CrB-type strontium monogermanide [Cmcm] was studied in r2SCAN meta-GGA, where its frequency of the highest phonon mode equals 193 1/cm, its centroid of the phonon DOS equals 119 1/cm, its Θ_D from the first moment of the phonon DOS equals 228 K, its largest phonon band gap equals 18 1/cm, its E_ZPE equals 22.1 meV per atom and its c_V(298 K) equals 0.302 kJ/(kg K). Within r2SCAN meta-GGA, Ca2Ru2O7 [Fd-3m] (remark: may be too low, without LO-TO splitting) is found to have a frequency of the highest phonon mode of 777 1/cm. CsK(ClO4)2 [R-3m] was studied in r2SCAN meta-GGA, where its frequency of the highest phonon mode equals 1178 1/cm, its maximum longitudinal phonon frequency at the Gamma point equals 1178 1/cm, its centroid of the phonon DOS equals 437 1/cm, its Θ_D from the first moment of the phonon DOS equals 839 K, its largest phonon band gap equals 310 1/cm and its E_ZPE equals 81.3 meV per atom. Within r2SCAN meta-GGA, Zn2SiO5 [Imm2] is found to have a frequency of the highest phonon mode of 1113 1/cm, a maximum longitudinal phonon frequency at the Gamma point of 1113 1/cm, a centroid of the phonon DOS of 424 1/cm, a Θ_D from the first moment of the phonon DOS of 813 K, a largest phonon band gap of 156 1/cm and an E_ZPE of 78.8 meV per atom. MgCd2Se3 [Imm2] was studied in r²SCAN+rVV10, where its frequency of the highest phonon mode equals 308 1/cm, its maximum longitudinal phonon frequency at the Gamma point equals 308 1/cm, its centroid of the phonon DOS equals 147 1/cm, its Θ_D from the first moment of the phonon DOS equals 281 K, its largest phonon band gap equals 75 1/cm and its E_ZPE equals 27.3 meV per atom. Within r2SCAN meta-GGA, the copper scandium sulfide CuSc5S8 [F-43m] is found to have a frequency of the highest phonon mode of 406 1/cm, a maximum longitudinal phonon frequency at the Gamma point of 406 1/cm, a centroid of the phonon DOS of 221 1/cm, a Θ_D from the first moment of the phonon DOS of 423 K, a largest phonon band gap of 13 1/cm and an E_ZPE of 41.0 meV per atom. Within r2SCAN meta-GGA, Ca2BN2F [Pnma] is found to have a frequency of the highest phonon mode of 1827 1/cm, a centroid of the phonon DOS of 418 1/cm, a Θ_D from the first moment of the phonon DOS of 801 K, a largest phonon band gap of 648 1/cm, an E_ZPE of 77.7 meV per atom and a c_V(298 K) of 0.814 kJ/(kg K). Within r2SCAN meta-GGA, Ti6C2N [P42/mnm] is found to have a frequency of the highest phonon mode of 691 1/cm, a centroid of the phonon DOS of 360 1/cm, a Θ_D from the first moment of the phonon DOS of 691 K, a largest phonon band gap of 94 1/cm, an E_ZPE of 67.0 meV per atom and a c_V(298 K) of 0.529 kJ/(kg K). Within r2SCAN meta-GGA, orthorhombic SrIrO3 (remark: may be too low, without LO-TO splitting) is found to have a frequency of the highest phonon mode of 618 1/cm. Within r2SCAN meta-GGA, Ba2RuO2Se2 [C2/m] is found to have a frequency of the highest phonon mode of 635 1/cm, a centroid of the phonon DOS of 200 1/cm, a Θ_D from the first moment of the phonon DOS of 383 K, a largest phonon band gap of 116 1/cm, an E_ZPE of 37.2 meV per atom and a c_V(298 K) of 0.279 kJ/(kg K). TlGeS2 [Pnma] was studied in r²SCAN+rVV10, where its frequency of the highest phonon mode equals 433 1/cm, its maximum longitudinal phonon frequency at the Gamma point equals 433 1/cm, its centroid of the phonon DOS equals 166 1/cm, its Θ_D from the first moment of the phonon DOS equals 318 K, its largest phonon band gap equals 91 1/cm and its E_ZPE equals 30.9 meV per atom. Within r2SCAN meta-GGA, tungsten digermanide [I4/mmm] is found to have a frequency of the highest phonon mode of 279 1/cm, a centroid of the phonon DOS of 175 1/cm, a Θ_D from the first moment of the phonon DOS of 335 K, a largest phonon band gap of 0 1/cm, an E_ZPE of 32.5 meV per atom and a c_V(298 K) of 0.213 kJ/(kg K). Experimentally, TeO2 (P41212) has a Debye temperature of 235 K (single crystal, from elastic constants, resonant ultrasound elastic constants to 10 K). Within r2SCAN meta-GGA, paratellurite (tellurium(IV) oxide) is found to have a frequency of the highest phonon mode of 803 1/cm, a maximum longitudinal phonon frequency at the Gamma point of 800 1/cm, a centroid of the phonon DOS of 321 1/cm, a Θ_D from the first moment of the phonon DOS of 616 K, a largest phonon band gap of 170 1/cm and an E_ZPE of 59.7 meV per atom. Within r2SCAN meta-GGA, K3Mo2O7Br [P63/mmc] is found to have a frequency of the highest phonon mode of 975 1/cm, a centroid of the phonon DOS of 295 1/cm, a Θ_D from the first moment of the phonon DOS of 567 K, a largest phonon band gap of 394 1/cm, an E_ZPE of 54.9 meV per atom and a c_V(298 K) of 0.524 kJ/(kg K). Within r2SCAN meta-GGA, the chromium thorium sulfide CrThS3 [Pnma] is found to have a frequency of the highest phonon mode of 365 1/cm, a maximum longitudinal phonon frequency at the Gamma point of 365 1/cm, a centroid of the phonon DOS of 196 1/cm, a Θ_D from the first moment of the phonon DOS of 376 K, a largest phonon band gap of 0 1/cm and an E_ZPE of 36.4 meV per atom. titanium niobium phosphate [R3c] was studied in r2SCAN meta-GGA, where its frequency of the highest phonon mode equals 1277 1/cm, its centroid of the phonon DOS equals 507 1/cm, its Θ_D from the first moment of the phonon DOS equals 972 K, its largest phonon band gap equals 256 1/cm, its E_ZPE equals 94.2 meV per atom and its c_V(298 K) equals 0.636 kJ/(kg K). Within r2SCAN meta-GGA, La3PdO6 [R-3] is found to have a frequency of the highest phonon mode of 552 1/cm, a centroid of the phonon DOS of 272 1/cm, a Θ_D from the first moment of the phonon DOS of 522 K, a largest phonon band gap of 0 1/cm, an E_ZPE of 50.6 meV per atom and a c_V(298 K) of 0.342 kJ/(kg K). gamma′-divanadium pentoxide [Pnma] was studied in r2SCAN meta-GGA, where its frequency of the highest phonon mode equals 1084 1/cm, its centroid of the phonon DOS equals 413 1/cm, its Θ_D from the first moment of the phonon DOS equals 792 K, its largest phonon band gap equals 104 1/cm, its E_ZPE equals 76.8 meV per atom and its c_V(298 K) equals 0.688 kJ/(kg K). Within r²SCAN+U, Sr2AlWO6 [I4/mmm] is found to have a frequency of the highest phonon mode of 876 1/cm, a centroid of the phonon DOS of 343 1/cm, a Θ_D from the first moment of the phonon DOS of 657 K, a largest phonon band gap of 55 1/cm, an E_ZPE of 63.7 meV per atom and a c_V(298 K) of 0.403 kJ/(kg K). Within r²SCAN+rVV10, the magnesium aluminum sulfide Mg2Al2S5 [P-3m1] is found to have a frequency of the highest phonon mode of 596 1/cm, a maximum longitudinal phonon frequency at the Gamma point of 596 1/cm, a centroid of the phonon DOS of 265 1/cm, a Θ_D from the first moment of the phonon DOS of 508 K, a largest phonon band gap of 55 1/cm and an E_ZPE of 49.3 meV per atom. Sr7Bi3O2 [I4/mmm] was studied in r²SCAN+rVV10, where its frequency of the highest phonon mode equals 355 1/cm, its centroid of the phonon DOS equals 127 1/cm, its Θ_D from the first moment of the phonon DOS equals 244 K, its largest phonon band gap equals 26 1/cm, its E_ZPE equals 23.7 meV per atom and its c_V(298 K) equals 0.225 kJ/(kg K). copper(II) cyanamide [Cmcm] was studied in r²SCAN+rVV10, where its frequency of the highest phonon mode equals 2073 1/cm, its maximum longitudinal phonon frequency at the Gamma point equals 2073 1/cm, its centroid of the phonon DOS equals 545 1/cm, its Θ_D from the first moment of the phonon DOS equals 1046 K, its largest phonon band gap equals 634 1/cm and its E_ZPE equals 101.4 meV per atom. Within r²SCAN+rVV10, KYS2 [R-3m] is found to have a frequency of the highest phonon mode of 324 1/cm, a maximum longitudinal phonon frequency at the Gamma point of 324 1/cm, a centroid of the phonon DOS of 181 1/cm, a Θ_D from the first moment of the phonon DOS of 347 K, a largest phonon band gap of 0 1/cm and an E_ZPE of 33.7 meV per atom. the rubidium iron oxide Rb3FeO3 [C2/m] was studied in r²SCAN+U, where its frequency of the highest phonon mode equals 643 1/cm, its maximum longitudinal phonon frequency at the Gamma point equals 636 1/cm, its centroid of the phonon DOS equals 216 1/cm, its Θ_D from the first moment of the phonon DOS equals 414 K, its largest phonon band gap equals 66 1/cm and its E_ZPE equals 40.1 meV per atom.